Mn2CoIn (F-43m): calculated and measured properties

### Net moment
| source | value | notes |
|---|---|---|
| GAM | 0.137 μB/atom | calculated |
| expt. | 0.475 μB | saturation moment per atom, polycrystal, 5 K, SQUID |